{"formula": "zinc-blende SiSn", "case": "Sb_{Sn}, substituted fraction x = 1/16", "xc": "r²SCAN", "unit-cell edge length a [angstrom]": 6.029, "⟨dNN⟩ (dopant site, 4-fold coordination) [angstrom]": 2.645, "ΔV/V (per-atom volumes) [%]": 0.669}
{"formula": "CaFeO3", "sg": "Pnma", "xc": "r²SCAN", "unit-cell edge length a [angstrom]": 5.323, "unit cell dimension b [angstrom]": 7.480, "cell length c [angstrom]": 5.288, "density [g/cm³]": 4.540, "nearest-neighbor distance averaged over all atoms [angstrom]": 1.995, "minimum nearest-neighbour distance [angstrom]": 1.901, "observed": "a = 5.348, b = 7.573, c = 5.348 Å (293 K, synchrotron X-ray diffraction, on the paper's own axes)"}